Calculated properties

LDA gives orthorhombic MgHgSeTe (space group Pmm2, No. 25) a V/N of 29.5 Å3/atom.
LDA predicts that trigonal PtSn3S8 (space group P-3m1, No. 164) has a V/N of 20.2 Å3/atom.
MACE-MPA-0 (machine-learned potential) predicts that Pd3AuInSn (space group P3m1) has a V/N of 17.7 Å3/atom.
LDA predicts that wurtzite ZnSe (space group P63mc) has a lowest Γ-point phonon frequency excluding acoustic modes (imaginary reported as negative) of 52.74 cm-1.
r2SCAN predicts that Ce2NAs (space group P3m1) has a magnetic moment of 0.50 Bohr magnetons per atom.
LDA predicts that trigonal SnGeSi4 (space group P3m1, No. 156) (-1.5% axial strain in the [1-100] direction) has a V/N of 21.7 Å3/atom.
LDA predicts that rhombohedral TaSiC2 (space group R3m, No. 160) has a c13 of 117.5 GPa, a c33 of 428.8 GPa, a c44 of 52.33 GPa, a Poisson's ratio νH in the Hill approximation of 0.309, a longitudinal wave velocity of the polycrystalline aggregate of 6.548 km s⁻¹ and a shear sound speed (polycrystalline) of 3.440 km s⁻¹.
PET-OMAD-S (machine-learned potential) predicts that tetragonal ZrHf3O8 (space group P-4m2, No. 115) (+2.4% isotropic strain within the (001) plane) has an E(ε) − E(0) of 21.19 meV/atom and an average of the two in-plane principal stresses (tension taken as positive) of 12.60 GPa.
PET-OMat-S (machine-learned potential) predicts that tetragonal TiNiLa2O6 (space group P4/mmm, No. 123) (at p = 6 GPa) has a V/N of 11.8 Å3/atom.
PET-MAD-S 1.6+D3(BJ) (machine-learned potential) predicts that KLiAu2S2 (space group Amm2) (+1.6% biaxial strain in the (001) plane) has an E(ε) − E(0) of 1.450 meV/atom and an average of the two in-plane principal stresses (tension taken as positive) of 0.592 GPa.
PBEsol predicts that La2ZnTiO6 (space group R-3) (-1% biaxial strain in the (0001) plane) has an out-of-plane strain ε⊥ for the (0001) orientation of 0.848 %.
LDA predicts that hexagonal CuTi (space group P-6m2, No. 187) has a N(E) within ~0.2 eV of EF of 0.973 states/eV per atom and an avg. Fermi velocity vF of 3.137 10⁵ m/s.
Measurements on InTe (I4/mcm) find a band gap of 0.22 eV (polycrystal, optical absorption). HSE06@PBE gives InTe (space group R3m) a theoretical band gap of 0.66 eV.
In the lab, Si3N4 (P63/m) shows a highest zone-centre phonon of 1047 cm⁻¹ (Raman). PBE predicts that willemite-II Si3N4 (space group I-43d) (remark: without LO-TO splitting) has a highest-frequency Γ mode without LO–TO splitting of 906 cm-1.
PBEsol predicts that tetragonal CoFe6Mn (space group I4/mmm, No. 139) (remark: doubtful: it includes the strain energy of another functional's geometry) has an energy per atom referenced to the P4/mmm-ordered phase with 0% unlike pairs of 11.84 meV/atom.
PBE predicts that cubic InPdY (space group F-43m, No. 216) (remark: without LO-TO splitting) has a highest-frequency Γ mode without LO–TO splitting of 148 cm-1.
PBEsol predicts that tetragonal Ni3Co2Si10 (space group I4/mmm, No. 139) (-0.75% isotropic strain within the (001) plane) has a N(E) within ~0.4 eV of EF of 0.177 states/eV per atom, an E(ε) − E(0) of 1.029 meV/atom and an average of the two in-plane principal stresses (tension taken as positive) of -1.734 GPa.
LDA gives tetragonal ZnCuO2 (space group P-4m2, No. 115) (+3% isotropic strain within the (001) plane) a V/N of 11.1 Å3/atom.
Measurements on TiO2 (I41/amd) find a highest zone-centre phonon of 639 cm⁻¹ (anatase, powder, Raman). PBEsol predicts that anatase TiO2 (space group I4_1/amd, No. 141) (remark: without LO-TO splitting) has a highest-frequency Γ mode without LO–TO splitting of 621 cm-1.
PBEsol gives trigonal Ga2InAs2Sb (space group P3m1, No. 156) (+2.4% axial strain in the [1-100] direction) a V/N of 26.8 Å3/atom.
rigid-ion Morse (force field) gives rutile SnO2 (space group P4_2/mnm, No. 136) ((001) biaxial strain, ε∥ = +3.6%, ε⊥ = 0) a lowest Γ-point phonon frequency excluding acoustic modes (imaginary reported as negative) of 162.0 cm-1.
PBEsol gives monoclinic MoWSi4 (space group C2/m, No. 12) (+1.5% axial strain in the [001] direction) a V/N of 13.5 Å3/atom.
LDA predicts that CdMgPF (space group P-6m2) has a ΔEf of -1.19 eV/atom.
When GaPO4 (P3121) is measured, the band gap is 7.1 eV. HSE06@PBE predicts that tetragonal GaPO4 (space group I-4, No. 82) has a theoretical band gap of 6.80 eV.
PBE gives a sheet of InGaSSe (+4.8% uniaxial strain in its plane, at right angles to a shortest lattice vector) an E(ε) − E(0) of 10.98 meV/atom and a uniaxial stress as force per unit width (positive for tension) of 2.381 N/m.
HSE06 gives monoclinic Ga7P4Sb3 (space group Cm, No. 8) (Cm ordered phase, 52% dissimilar pairs) a theoretical minimum direct band gap of 0.978 eV.
PBE predicts that TiSiO4 (space group R-3m) has a lowest Γ-point phonon frequency excluding acoustic modes (imaginary reported as negative) of -159.0 cm-1.
Measurements on unstrained TiCaSiO5 (titanite, C2/c) find a density of 3480 kg/m³. PBEsol gives titanite (TiCaSiO5) (space group C2/c, No. 15) (+3% isotropic strain within the (100) plane) a length of lattice vector a of 6.551 angstrom, a unit-cell edge length b of 8.963 angstrom, a cell parameter along the c axis of 7.264 angstrom, a mass density of 3.365 g/cm^3, a mean nearest-neighbor separation of 1.806 angstrom and a shortest O nearest-neighbour distance of 1.656 angstrom.
LAK gives monoclinic Ag2As2S3Te3 (space group Cm, No. 8) a N(E) within ~0.2 eV of EF of 0.345 states/eV per atom.
SCAN gives WS2 (space group Pa-3) (remark: doubtful: it includes the strain energy of another functional's geometry) a relative energy vs. the 2H polytype of 725.9 meV/atom.
PBE gives a 2D sheet of GaAsP2 a length of lattice vector a of 3.694 angstrom, a unit-cell edge length b of 21.32 angstrom, a mean nearest-neighbor separation of 2.346 angstrom, a thickness d from the bottommost to the topmost atom of 5.240 angstrom, a shortest P nearest-neighbour distance of 2.304 angstrom and a d_max from P to its first coordination shell of 2.437 angstrom.
PET-OMat-S (machine-learned potential) gives tetragonal MoWPb2O8 (space group I-4, No. 82) (+3% isotropic strain within the (100) plane) an E(ε) − E(0) of 5.943 meV/atom and an average of the two in-plane principal stresses (tension taken as positive) of 1.869 GPa.